Crystal	Symmetry	System	Functional	Remark	Result	experiment
Ag2MnCl4	I-4, #82	-	DFT-PBEsol	-	formation energy per atom -0.7 eV/atom	-
CuAl2-type AgIn2	-	-	MACE-MPA-0 (machine-learned potential)	-	atomic volume 23 Å³ per atom	volume 22.17 Å³/atom (diffraction)
RuAgF6	R-3	-1.2% uniaxial strain along [0001]	DFT-HSE06	-	maximum spin magnetic moment on a single atom 2.269 Bohr magnetons; σ_uniaxial (tensile > 0) -0.058 GPa	-
Co7In	Fm-3m, #225	-	DFT-PBEsol	-	wavenumber of the lowest-lying optical phonon at the Brillouin zone centre (negative if imaginary) 54.23 cm-1	-
Ta2NbGa2	P4/mbm	-	DFT-HSE06	-	atomic volume 17 Å³ per atom	-
TaRe2S3Se3	Cm, #8	-	N12	-	mean density of states in a window of roughly ±0.2 eV centred on E_F 0.438 states/eV per atom	-
HfFeRhIn	P-42m, #111	-	DFT-r2SCAN	-	mean density of states in a window of roughly ±0.4 eV centred on E_F 0.267 states/eV per atom; ΔE relative to the F-43m configuration -2.896 meV per atom	-
NbWMn2	Pm-3m, #221	-	MACE-MPA-0 (machine-learned potential)	-	isotropic aggregate V_S 2.653 km s⁻¹; Debye temperature Θ_D from the average sound velocity 369.5 K	-
Pu4SeS3	Pm-3m, #221	biaxially strained by +0.8% in the (001) plane	DFT-HSE06	-	computed band gap 0.0 eV	-
Ag2Te2Se	C2/m, #12	-	DFT-HSE06	-	computed band gap 0.0 eV	-
anticotunnite Li2O	-	biaxially strained by +3% in the (100) plane	DFT-PBEsol	-	atomic volume 8 Å³ per atom	unstrained Li2O (Fm-3m): volume 8.22 Å³/atom (diffraction)
anti-K2NiF4-type Sr4Sb2O	-	-	DFT-HSE06	-	computed lowest direct bandgap 1.662 eV	-
NiV2S6	C2/m, #12	-	r2SCAN+D3(BJ)	-	average nearest-neighbor distance at the 6-coordinate Ni site 2.249 Å	-
Rb2MnFeC6N6	Fm-3m, #225	+0.5% [111] uniaxial strain	r2SCAN-L	-	magnetic moment per atom 0.1 Bohr magnetons per atom	-
TiNiGe	P-62m, #189	biaxially strained by +0.8% in the (10-10) plane	DFT-PBEsol	-	mean density of states in a window of roughly ±0.2 eV centred on E_F 0.687 states/eV per atom; energy relative to the unstrained structure 1.459 meV per atom; mean biaxial stress (tension positive) 2.203 GPa	-
C5H10N10O2	P-1, #2	-	rVV10	doubtful	conduction-band effective mass 6.36 m₀	-